Calculations on Ga3N2As (space group P3m1) (+1% biaxial strain in the (10-10) plane) with PET-MAD-S 1.6 (machine-learned potential) (remark: without LO-TO splitting) yield a highest zone-center phonon frequency of 660 cm⁻¹.
With PBEsol, we obtain for Nb$_2$TiCN$_2$ (space group P$\bar{3}$m1, no. 164) (remark: without LO-TO splitting) a highest zone-center phonon frequency of 657 cm⁻¹.
Calculations on CuGa3Bi2Te2 (space group P-4m2) with PBEsol (remark: without LO-TO splitting) yield a highest zone-center phonon frequency of 207 cm⁻¹.
With PBEsol, we obtain for LaRa$_2$SbO$_6$ (space group R$\bar{3}$, no. 148) (+1.5% uniaxial deformation along [11$\bar{2}$0]) (remark: without LO-TO splitting) a highest zone-center phonon frequency of 696 cm⁻¹.
With r²SCAN, we obtain for ordered PbSe$_{0.25}$Te$_{0.75}$ (space group P4/mmm, no. 123) (remark: without LO-TO splitting) a highest zone-center phonon frequency of 114 cm⁻¹.
With HISS, we obtain for Be2MgCdSe4 (space group I-4) (remark: without LO-TO splitting) a highest zone-center phonon frequency of 510 cm⁻¹.
Calculations on GaZnAuTi (space group Pmmm, no. 47) with vdW-DF (remark: without LO-TO splitting) yield a highest zone-center phonon frequency of 233 cm⁻¹.
Calculations on C40 VSi2 (space group P6222) (+2% biaxial strain in the (11-20) plane, other dimensions held) with MACE-MPA-0 (machine-learned potential) (remark: without LO-TO splitting) yield a highest zone-center phonon frequency of 361 cm⁻¹.
Calculations on TiC (space group P$\bar{6}$m2, no. 187) with PBEsol (remark: without LO-TO splitting) yield a highest zone-center phonon frequency of 427 cm⁻¹.
With rigid-ion Morse (force field), we obtain for CaSr$_5$O$_6$ (space group C2/m, no. 12) (remark: without LO-TO splitting) a highest zone-center phonon frequency of 479 cm⁻¹.
With HSE06, we obtain for In (space group R$\bar{3}$m, no. 166) (remark: without LO-TO splitting) a highest zone-center phonon frequency of 185 cm⁻¹.
Experiment gives unstrained WCa3O6 (P21/c) a highest zone-centre phonon of 811 cm⁻¹ (powder, Raman). Calculations on double perovskite WCa$_3$O$_6$ ((100) plane strained biaxially by +1.2%) with r²SCAN (remark: without LO-TO splitting) yield a highest zone-center phonon frequency of 802 cm⁻¹.
Calculations on PdNi (space group R$\bar{3}$m, no. 166) (lattice fixed to that of NiCu) with r²SCAN (remark: without LO-TO splitting) yield a highest zone-center phonon frequency of 376 cm⁻¹.
When RbAgC2 (P4/mmm) is measured, the highest zone-centre phonon is 1961 cm⁻¹ (powder, Raman). Calculations on RbAgC2 (space group P4/mmm) with LDA (remark: without LO-TO splitting) yield a highest zone-center phonon frequency of 1998 cm⁻¹.
With r²SCAN, we obtain for TiPt4Al3 (space group I4/mmm) (remark: without LO-TO splitting) a highest zone-center phonon frequency of 384 cm⁻¹.
With PBEsol, we obtain for HfVGe4 (space group C2/m) (remark: without LO-TO splitting) a highest zone-center phonon frequency of 237 cm⁻¹.
With BEEF-vdW, we obtain for PtBa$_3$O$_4$ (space group I4/mmm, no. 139) (+1% biaxial (001) strain at constant perpendicular cell length) (remark: without LO-TO splitting) a highest zone-center phonon frequency of 555 cm⁻¹.
Calculations on TiSe2 (space group P42/mnm) with PBEsol (remark: without LO-TO splitting) yield a highest zone-center phonon frequency of 321 cm⁻¹.
With HSE06+D3(BJ), we obtain for Zr$_3$HfS$_3$Se$_5$ (space group P3m1, no. 156) (remark: without LO-TO splitting) a highest zone-center phonon frequency of 344 cm⁻¹.
With r²SCAN, we obtain for Hg$_3$BeTeS$_3$ (space group R3m, no. 160) (-0.8% uniaxial deformation along [1$\bar{1}$00]) (remark: without LO-TO splitting) a highest zone-center phonon frequency of 511 cm⁻¹.
Calculations on SnSi3 (space group Cm) with SevenNet-0 (machine-learned potential) (remark: without LO-TO splitting) yield a highest zone-center phonon frequency of 425 cm⁻¹.
Calculations on Hg$_2$Zn$_4$Se$_4$TeS (space group Cm, no. 8) with r²SCAN (remark: without LO-TO splitting) yield a highest zone-center phonon frequency of 264 cm⁻¹.
Calculations on Al$_3$GaAs$_2$Sb$_2$ (space group P3m1, no. 156) with PET-OMat-S (machine-learned potential) (remark: without LO-TO splitting) yield a highest zone-center phonon frequency of 353 cm⁻¹.
Calculations on AgLi$_3$Br$_3$I (space group Cm, no. 8) with PET-OMat-S (machine-learned potential) (remark: without LO-TO splitting) yield a highest zone-center phonon frequency of 320 cm⁻¹.